{"formula": "AlGaPAs", "sg": "I212121", "xc": "PET-OMat-S (machine-learned potential)", "ΔHf [eV per atom]": -0.5}
{"formula": "rhombohedral ordered In₀.₄Ga₀.₆N", "sg": "R3m, No. 160", "case": "sheared by +3% between the [1-100] and [11-20] axes", "xc": "DFT (PBEsol)", "remark": "doubtful: the gap is so narrow that the bands may be crossed or inverted", "calculated minimum vertical band gap [eV]": 0.096, "lab value": "In0.4Ga0.6N (alloy, P63mc): band gap 2.05 eV (film, optical transmission)"}
{"formula": "LaTaTe", "sg": "P4/nmm", "case": "at 4 GPa", "xc": "DFT (PBE)", "volumetric change [%]": -6.720}
{"formula": "monoclinic ordered TiGe₀.₂₅Si₁.₇₅", "sg": "C2, No. 5", "xc": "DFT (PBEsol)", "electronic density of states near the Fermi level (within about 0.4 eV) [states/eV per atom]": 0.367}
{"formula": "LaHfNO2", "sg": "Pmma", "xc": "r2SCAN meta-GGA", "effective mass of electrons [m_0]": 0.56}
{"formula": "monoclinic HfGeTi₂O₈", "sg": "P2, No. 3", "case": "+2.4% equibiaxial strain in (001)", "xc": "DFT (PBEsol)", "strain energy [meV/atom]": 11.74, "mean in-plane stress σ∥ (positive = tensile) [GPa]": 6.708}
{"formula": "LaAlO3", "sg": "P3m1", "xc": "SevenNet-l3i5 (machine-learned potential)", "remark": "without LO-TO splitting", "ω_max(Γ) [1/cm]": 729}
{"formula": "rhombohedral ordered Mg₀.₅Cd₀.₅Ge₀.₅Si₀.₅O₃", "sg": "R3, No. 146", "case": "(0001) in-plane biaxial strain of +3%, no out-of-plane cell relaxation", "xc": "r2SCAN meta-GGA", "hole effective mass mh* harmonically averaged over directions [m_0]": 2.244, "strain energy [meV/atom]": 27.98, "mean in-plane stress σ∥ (positive = tensile) [GPa]": 14.45}